First-principles data

formula & space group & system & method & computed band-gap energy [eV] & experiment \\
\hline
Zn$_{2}$GeHfO$_{6}$ & R3 & - & PBE0 & 5.4 & - \\
Hf2ZrC3 & P21/m & - & DFT-PBE & 0.0 & - \\
B2 AgMg & Pm-3m & - & PBEsol+D3(BJ) & 0.0 & band gap = 0 eV (metallic, no gap) \\
zinc-blende BP & F-43m & - & GW (G₀W₀@PBE) & 1.9 & band gap = 2.0 eV (298 K) \\
Cd2Zn2TeSe3 & Fmm2 & - & DFT-PBE & 0.6 & - \\
ZnCdMgO$_{3}$ & Cm & under biaxial strain of +0.5% in the (001) plane & DFT (r2SCAN) & 1.2 & - \\
AlB$_{2}$N$_{3}$ & Fmm2 & at a pressure of 1 GPa & PBE0@PBE & 4.7 & - \\
ordered Ge$_{0.5}$Si$_{0.5}$O$_{2}$ & P2$_{1}$/c & keeping the SnSiO$_{4}$ lattice & LAK & 1.2 & - \\
SnSiO4 & P-421m & - & HSE06@PBE & 3.6 & - \\
Sn$_{2}$Ti$_{2}$S$_{7}$Se & - & nanosheet, uniaxial strain of +3.2% parallel to the shortest primitive vector, no Poisson relaxation & DFT-PBEsol & 0.0 & - \\
ordered PbSe$_{0.5}$Te$_{0.5}$ & P4/mmm & - & DFT (r2SCAN) & 0.2 & PbSe0.5Te0.5 (alloy, Fm-3m): band gap = 0.3 eV (300 K, optical gap) \\
ZrO2 & Pca21 & -3% biaxial strain in the (001) plane & LDA (VWN) & 3.7 & ZrO2 (phase not stated): band gap = 5.8 eV (gate oxide) \\